Calculated properties

r2SCAN run on chalcopyrite zinc silicon nitride, +2% biaxial strain in the (110) plane, other dimensions held finished: theoretical min. direct gap = 3.635 eV
r2SCAN run on SnHg2TeSSe (P21, no. 4) finished: volume per atom = 33 Å³ per atom
PBEsol+D3 run on zincblende magnesium selenide finished: theoretical min. direct gap = 2.705 eV [experimental value: band gap 4.0 eV (zincblende)]
DD-r2SCANH run on Tl2ZrCl4IBr (Cm), +4.5% biaxial strain in the (001) plane finished: theoretical min. direct gap = 4.720 eV
SevenNet-l3i5 (machine-learned potential) run on Sn5SSe3Te (R3m, no. 160), +1.5% uniaxial strain along [0001] finished: E(ε) − E(0) = 0.348 meV atom⁻¹, axial stress under uniaxial loading (tensile positive) = 0.274 GPa
HSE06 run on zinc-blende cadmium(II) selenide finished: volume per atom = 29 Å³ per atom [experimental value: CdSe (P63mc): volume 28.05 Å³/atom (diffraction)]
r2SCAN run on CrPd2 (Fmmm, no. 69) finished: total magnetic moment per atom = 0.0 Bohr magnetons per atom
PBEsol run on BaPtCuZn (R3m, no. 160) finished: ΔEf = -0.4 eV per atom
HISS run on Sc3C2 (R-3m), on the lattice of Sc3N2 finished: minimum optical phonon frequency ω_min at the Γ point (imaginary modes negative) = 154.2 cm^-1
PBEsol+D3(BJ) run on InAl4Sb2P3 (Cm, no. 8) finished: volume per atom = 24 Å³ per atom
BLYP run on Cu3Au-type PtCu3 finished: DOS within ~0.2 eV of EF = 0.432 states/eV per atom, average electron speed at the Fermi level = 6.173 10⁵ m/s
BEEF-vdW run on Y3InN (Pm-3m) finished: DOS within ~0.2 eV of EF = 0.421 states/eV per atom, GH = 64.26 GPa, Young's modulus E in the Hill approximation = 154.4 GPa, single-crystal elastic constant C11 = 172.6 GPa, single-crystal elastic constant C12 = 42.98 GPa, single-crystal elastic constant C44 = 63.89 GPa